At the r2SCAN+D3(BJ) level, MgSn5O6 (Cm) (at 10 GPa) (remark: doubtful: the gap is so narrow that the bands may be crossed or inverted) shows a calculated VBM–CBM gap of 0.1 eV. At the DFT (PBEsol) level, Ba2SrTi3O9 (Cmmm) shows a volume of 12 Å3/atom. According to DFT (PBE), orthorhombic MgZn<sub>3</sub>S<sub>4</sub> (No. 25) (biaxial ε<sub>∥</sub> = +1%, (001) plane) has a volume of 21 Å3/atom. At the DFT (PBE) level, trigonal V<sub>5</sub>Mn<sub>5</sub>Si<sub>6</sub> (No. 157) (cell parameters taken from Nb<sub>5</sub>Mn<sub>5</sub>Si<sub>6</sub>) shows an average nearest-neighbor distance of 2.492 Å and a mean first-shell distance at the V site of 2.871 Å. Experimentally, GeO (phase not stated) has a formation enthalpy of -1.357 eV/atom (298 K). According to rev-vdW-DF2, orthorhombic GeO (No. 64) has an E<sub>f</sub> of -1.2 eV/atom. In the lab, unstrained TiFeO3 (R-3) shows an ordered moment of 4 μB (for Fe, approximate, neutron diffraction). At the DFT (PBEsol) level, ilmenite TiFeO<sub>3</sub> (+1% [0001] uniaxial strain) shows a near-Fermi-level density of states (DOS, window half-width ≈ 0.2 eV) of 0.396 states/eV per atom, an electron spin polarization in an energy window around E<sub>F</sub> of -100 %, a maximum site-projected spin moment of 3.353 Bohr magnetons, an E<sub>strain</sub> of 0.649 meV per atom and a longitudinal stress in uniaxial tension (+) or compression (−) of 2.009 GPa. At the MACE-MPA-0 (machine-learned potential) level, La2AgCuGe4 (P-4m2) shows an E<sub>f</sub> of -0.4 eV/atom. As measured, unstrained ZnO (hexagonal, P63mc) has a band gap of 3.35 eV. According to GW (G0W0@LDA), B1 ZnO (biaxial ε<sub>∥</sub> = -1.6%, (001) plane) has a calculated VBM–CBM gap of 2.6 eV. At the DFT (PBEsol) level, GaIn6P7 (R3m) (-1.6% biaxial strain in the (0001) plane) shows a volume of 24 Å3/atom. According to DFT (PBEsol), Ni2GeSi (Pmn21) (+2% uniaxial strain along [010]) has an a-axis length of 3.330 Å, a b-axis lattice constant of 5.356 Å, a lattice constant c of 5.619 Å, a density of 7.229 g/cm^3, an average nearest-neighbor distance of 2.303 Å and a shortest Ge–neighbor distance in the first coordination shell of 2.346 Å. According to DFT (PBE), SiGe (P63/mmc) has a compression modulus of 71 GPa. At the DFT (PBEsol) level, PtSi (Pm-3m) (on the lattice of CoSi) shows an average nearest-neighbor distance of 2.384 Å and a ⟨d⟩ from the Pt site to its 8 NNs of 2.384 Å. According to r2SCAN meta-GGA, monoclinic I<sub>2</sub>O<sub>5</sub> (No. 14) has a volume of 16 Å3/atom. At the DFT (PBEsol) level, orthorhombic Al<sub>3</sub>As<sub>2</sub>Sb (No. 44) (biaxial ε<sub>∥</sub> = +1%, (001) plane) shows a first-shell As bond distance (max.) of 2.496 Å and a strain perpendicular to the (001) plane of -1.031 %. According to DFT (PBEsol), spinel NiCo<sub>2</sub>S<sub>4</sub> has a volume of 14 Å3/atom. At the DFT (PBEsol) level, a 2D slab of MoSe<sub>2</sub> shows a workfunction of 4.6 eV. According to r2SCAN meta-GGA, orthorhombic Al<sub>3</sub>PAs<sub>2</sub> (No. 44) has a calculated VBM–CBM gap of 1.8 eV. According to r2SCAN meta-GGA, trigonal TaNbWC<sub>3</sub> (No. 156) has an a-axis length of 3.139 Å, a lattice constant c of 7.679 Å, a density of 12.51 g/cm^3 and an average nearest-neighbor distance of 2.207 Å. In the lab, Ba2LaNbO6 (C2/m) shows a volume of 16.10 Å³/atom (diffraction). At the DFT-LDA level, Ba2LaNbO6 (Fm-3m) shows a volume of 16 Å3/atom. At the DFT-LDA level, rhombohedral InGa<sub>2</sub>AlSb<sub>4</sub> (No. 160) (remark: doubtful) shows a G<sub>Hill</sub> of 28.59 GPa, a Young's modulus (Voigt–Reuss–Hill average) of 72.39 GPa, a C<sub>11</sub> of 92.57 GPa, a C<sub>12</sub> of 34.30 GPa, a C<sub>13</sub> of 26.75 GPa and a C<sub>33</sub> of 103.2 GPa. As measured, V2O3 (R-3c) has a formation enthalpy of -1219.4 kJ/mol, or -2.5276 eV/atom (298 K). At the DFT (PBE) level, karelianite (V<sub>2</sub>O<sub>3</sub>) (remark: doubtful: it includes the strain energy of another functional's geometry) shows an E<sub>f</sub> of -2.3 eV/atom. At the DFT (PBEsol) level, MnCoAsCl (P3m1) (at 4 GPa) shows a volume of 14 Å3/atom. Experimentally, unstrained AgCl (rock-salt, Fm-3m) has a band gap of 3.2 eV (300 K, indirect). At the PBE+D3(BJ) level, rock salt AgCl (No. 225) (biaxial ε<sub>∥</sub> = -1%, (111) plane) shows a calculated VBM–CBM gap of 1.1 eV. According to r2SCAN meta-GGA, a sheet of Bi2Te3 (-1% biaxial strain in its plane) has a valence band maximum below the vacuum level of 5.5 eV.